formula  space group  system  functional  remark  result  experimental value
barium fluoride  P4/nmm  -0.5% axial strain in the [110] direction  hybrid DFT (HSE06)  -  mean atomic volume 18 Å³ per atom  unstrained BaF2 (Fm-3m): volume = 19.86 Å³/atom (diffraction)
Mn-Fe-Co compound Mn$_{2}$Fe$_{3}$Co$_{2}$  Cm  -  PET-OMat-S (machine-learned potential)  -  bulk elastic modulus 164 GPa  -
yttrium platinum germanide YPt$_{3}$Ge  P4mm  -  DFT-PBEsol  -  mean density of states in a window of roughly ±0.2 eV centred on E$_{F}$ 0.401 states/eV per atom; Hill shear modulus 53.05 GPa; aggregate Young's modulus Y (VRH) 140.9 GPa; elastic modulus C$_{11}$ 217.3 GPa; elastic modulus C$_{12}$ 106.4 GPa; elastic modulus C$_{13}$ 94.00 GPa  -
AgCuHgSnSe4  C2  -  SevenNet-0 (machine-learned potential)  -  mean atomic volume 27 Å³ per atom  -
ilmenite-type ZnGeO3  R-3  -  MS-B86bl  doubtful  directionally averaged hole effective mass (harmonic mean) 2.135 m_e  -
Fe-Ga-Al compound Fe$_{5}$GaAl$_{2}$  P4/mmm  -  PBEsol+DMFT  -  largest long-lived d-shell local moment in the paramagnetic state 2.204 Bohr magnetons; largest instantaneous d-shell magnetic moment 2.531 Bohr magnetons  -
barium iron tin oxide Ba$_{3}$FeSn$_{2}$O$_{9}$  P-3m1  under 10 GPa  sX-LDA  -  computed bandgap energy 0.0 eV  -
indium gallium selenide InGa$_{2}$Se$_{4}$  P-42m  ε$_{biax}$ = +2.4% in the (100) plane, all other strains zero  PET-OMat-S (machine-learned potential)  -  E(ε) − E(0) 6.092 meV/atom; average in-plane normal stress (+ tensile, − compressive) 1.341 GPa  -
Ti$_{5}$Al$_{2}$C$_{3}$ MAX phase  -  +2% uniaxial deformation along [11-20], cell otherwise fixed  DFT (r2SCAN)  -  average nearest-neighbor distance 2.258 Å; minimum first-shell coordination distance d$_{min}$ of C 2.069 Å; distance from C to its farthest first-shell neighbor 2.214 Å  -
Mg$_{3}$Hg$_{2}$S$_{4}$Se  I-4m2  -  DFT-PBEsol  -  directionally averaged hole effective mass (harmonic mean) 0.390 m_e  -
BiSbS$_{3}$  -  2D slab  r2SCAN+rVV10  -  directionally averaged hole effective mass (harmonic mean) 0.741 m_e  -
Mg-Gd-In compound Mg$_{2}$Gd$_{3}$In  Cmmm  -  MACE-MPA-0 (machine-learned potential)  -  Hill shear modulus 21.14 GPa; aggregate Young's modulus Y (VRH) 54.83 GPa; polycrystalline Poisson's ratio ν (Hill average) 0.297; longitudinal sound velocity v$_{l}$ (polycrystalline) 3.394 km/s; transverse sound velocity v$_{t}$ of the polycrystalline aggregate 1.825 km/s; elastic-constant Debye temperature T$_{D}$ 200.5 K  -
rock-salt TaC  Fm-3m  -  DFT (LDA)  -  mean density of states in a window of roughly ±0.2 eV centred on E$_{F}$ 0.318 states/eV per atom; mean Fermi velocity ⟨v$_{F}$⟩ 9.368 10⁵ m/s  -
indium monoselenide  C2/m  -2% axial strain in the [100] direction  DFT (LDA)  -  computed bandgap energy 0.9 eV  unstrained InSe (phase not stated): band gap = 1.26 eV
palladium nickel platinum silicide PdNiPtSi$_{2}$  Pmc2$_{1}$  ε$_{biax}$ = +2.4% in the (100) plane, all other strains zero  HSE12s+SOC  -  mean density of states in a window of roughly ±0.2 eV centred on E$_{F}$ 0.130 states/eV per atom  -
In$_{2}$Ga$_{2}$Se$_{3}$Te$_{3}$  P2/m  -  MS-B86bl  -  mean density of states in a window of roughly ±0.2 eV centred on E$_{F}$ 0.373 states/eV per atom  -
LiSb$_{3}$O$_{4}$F$_{2}$  Amm2  -  r2SCAN+D4  doubtful  electron effective mass 0.67 m_e  -
Al$_{6}$N$_{5}$As  R3  -  rSCAN  doubtful: it includes the strain energy of another functional's geometry  ΔH$_{f}$ -1.2 eV per atom  -
Mo3Rh2Cu3  R32  -  vdW-DF-cx  -  mean density of states in a window of roughly ±0.2 eV centred on E$_{F}$ 0.773 states/eV per atom  -
lanthanum tungsten oxide LaWO$_{4}$  C2/c  (010) plane strained biaxially by -1%  DFT (r2SCAN)  -  distance from O to its farthest first-shell neighbor 2.212 Å; strain component in the direction normal to (010) 1.126 %  -
δ-GaSe  P63mc  +1.5% shear strain between [1-100] and [11-20]  GLLB-SC  -  electron effective mass 0.14 m_e  unstrained GaSe (phase not stated): electron mass = 0.3 m_e (along c, direct-gap conduction band minimum)
Al7P5As2  R3m  -  r2SCAN0  -  computed bandgap energy 2.8 eV  -
Li2HfZr3N6  Cm  at 6 GPa  DFT-PBEsol  -  mean atomic volume 11 Å³ per atom  -
Mo  Fm-3m  -  RPA@r2SCAN  -  E − E$_{bcc}$ 454.8 meV/atom  -